First-principles data

TiNiZn5 [P4/mmm, #123] was studied in revTPSS, where its density of states within about 0.2 eV of the Fermi energy equals 0.465 states/eV per atom.

Within rVV10, C10H4Sb2S2 [P2_1/c, #14] is found to have a volume per atom of 15 A^3/atom.

Within DFT (r2SCAN), UCo2Ge2 [P4/mmm, #123] (remark: doubtful) is found to have a volume per atom of 16 A^3/atom. When UCo2Ge2 (I4/mmm) is measured, the volume is 15.81 Å³/atom (diffraction).

Within DFT (r2SCAN), hcp Ni [P63/mmc] is found to have a volume per atom of 11 A^3/atom. When Ni (Fm-3m) is measured, the volume is 10.94 Å³/atom (diffraction).

Within hybrid DFT (HSE06), Au9In4 [P-43m, #215] (+3% biaxial strain in the (001) plane) is found to have a theoretical energy band gap of 0.0 eV.

Within DFT (r2SCAN), Mg3Lu4Al [P4/mmm] is found to have a density of states within about 0.2 eV of the Fermi energy of 0.718 states/eV per atom, a VRH shear modulus G of 34.44 GPa, a modulus of elasticity (Hill average) of 84.95 GPa, an elastic tensor component C11 of 75.37 GPa, an elastic tensor component C12 of 41.19 GPa and an elastic tensor component C13 of 44.13 GPa.

Within DFT-PBE, Ba3Ni4Ge16 [I4/mmm, #139] is found to have a volume per atom of 20 A^3/atom.

Within optPBE-vdW, Ba3FeSn2O9 [P-3m1, #164] is found to have a magnetic moment per atom of 0.3 Bohr magnetons per atom.

Within DFT (r2SCAN), P3Cl14Br [I4/m, #87] (-1% uniaxial strain along [110]) (remark: doubtful) is found to have a harmonic mean of the directional hole effective masses of 5.188 m_e.

GeCPb6 [Cmm2, #35] was studied in DFT (r2SCAN), where its volume per atom equals 35 A^3/atom.

Within hybrid DFT (HSE06), Al2MoO6 [P-31m, #162] is found to have a volume per atom of 9 A^3/atom.

Within SOGGA11, Ag5Au3 [P4/mmm, #123] is found to have a density of states within about 0.2 eV of the Fermi energy of 0.262 states/eV per atom.